DFT results

DFT (r2SCAN) run on hexagonal ZnBC (space group P-6m2, #187) (remark: doubtful) finished: mean Fermi velocity = 8.867 10⁵ m/s
DFT (PBEsol) run on rhombohedral Hf5CO4 (space group R-3m, #166) finished: density of states within about 0.2 eV of the Fermi level = 0.367 states/eV per atom
r²SCAN+D3(BJ) run on W2S3Se (space group P-3m1), P-3m1 order with 20% unlike pairs finished: lattice constant a = 3.200 Å, lattice constant c = 25.14 Å, density = 8.088 g/cm³, mean distance to the nearest neighbour = 2.427 Å
PBE+D3 run on Cd2SSe (space group P3m1) (remark: without LO-TO splitting) finished: top optical phonon = 262 cm-1
PET-OMAD-S (machine-learned potential) run on orthorhombic AgNaCl2 (space group Amm2, #38) finished: bulk modulus = 33 GPa
MACE-MPA-0 (machine-learned potential) run on orthorhombic ordered Zr0.5Ti0.5TaSi2 (space group Pmm2, #25), uniaxial [010] strain of +1.5%, laterally clamped finished: energy relative to the unstrained cell = 2.938 meV/atom, uniaxial stress, positive in tension = 3.877 GPa
PET-MAD-S 1.6 (machine-learned potential) run on TiTa2NbAl12 (space group Pmmm) finished: bulk modulus = 120 GPa
DFT (PBEsol) run on YAgMg (space group P-62m) finished: density of states within about 0.2 eV of the Fermi level = 0.963 states/eV per atom, shear modulus (Hill average) = 17.03 GPa, Young's modulus (Hill average) = 46.41 GPa, elastic constant C11 = 78.09 GPa, elastic constant C12 = 52.77 GPa, elastic constant C13 = 42.63 GPa
GLLB-SC run on Ga5AlP6 (space group Cm), +0.75% shear strain between [001] and [010] finished: hole mass (harmonic mean over directions) = 0.255 m_e
MACE-MPA-0+D3(BJ) (machine-learned potential) run on tetragonal potassium acid fluoride, uniaxial [110] strain of +1.5%, laterally clamped finished: energy relative to the unstrained cell = 0.632 meV/atom, uniaxial stress, positive in tension = 0.968 GPa
DFT (PBEsol) run on orthorhombic ordered Ba0.5Sr0.5TiO3 (space group Imm2, #44), ε_[100] = +2.4%, uniaxial finished: volume = 12.5 Å³/atom
MACE-MPA-0 (machine-learned potential) run on tetragonal ZrSnPb2S2O4 (space group I4/m, #87) finished: lowest optical phonon at the zone centre (negative if imaginary) = -126.3 cm⁻¹
DFT (PBEsol) run on YBaCuFeO5 (space group P4mm) finished: energy of formation = -2.19 eV/atom
DFT (PBEsol) run on tetragonal Ni5Pt2Fe (space group P4/mmm, #123), (001) biaxial strain, ε = +0.75% finished: density of states within about 0.2 eV of the Fermi level = 1.281 states/eV per atom, spin polarisation near the Fermi level = -56.76 %, largest spin moment on one atom = 2.910 μB, energy relative to the unstrained cell = 1.065 meV/atom, mean in-plane stress, positive in tension = 1.963 GPa
GW (G0W0@PBE) run on half-Heusler NiHfSi, (001) biaxial strain, ε = +3% finished: calculated band gap = 1.03 eV
DFT (PBEsol) run on cubic OsMgSr2O6 (space group Fm-3m, #225) finished: net moment = 0.17 μB/atom
DFT (PBEsol) run on SnSe2, sheet, +3% biaxial strain in its plane finished: energy relative to the unstrained cell = 16.78 meV/atom, mean in-plane stress, positive in tension = 2.095 N/m
TPSS run on InGaAsP (space group Pmm2) finished: energy of formation = -0.26 eV/atom
HSE06@PBE run on SnZnS2 (space group R3m), +1.2% biaxial strain in the (0001) plane finished: calculated smallest direct gap = 1.466 eV
RPBE run on cubic Li8Te3O (space group Pm-3m, #221) finished: hole mass (harmonic mean over directions) = 0.676 m_e
DFT (PBEsol) run on tetragonal Ni3Pt2Fe (space group P4/mmm, #123), (001) biaxial strain, ε = -1% finished: net moment = 0.85 μB/atom
PET-OMat-S (machine-learned potential) run on rhombohedral Sb (space group R-3m), -1.2% uniaxial strain along [0001] finished: volume = 31.8 Å³/atom; vs measured: unstrained Sb (R-3m): volume 29.99 Å³/atom (78 K, diffraction)
PW91 run on orthorhombic Zr2PbBaO6 (space group Pmm2, #25) finished: lowest optical phonon at the zone centre (negative if imaginary) = 49.56 cm⁻¹
DFT (PBEsol) run on monoclinic NiCo2RuSi8 (space group C2/m, #12), (010) biaxial strain, ε = +0.5% (remark: doubtful: the average over energy may be far from the value at the Fermi level itself, and can even change the other way) finished: density of states within about 0.4 eV of the Fermi level = 0.373 states/eV per atom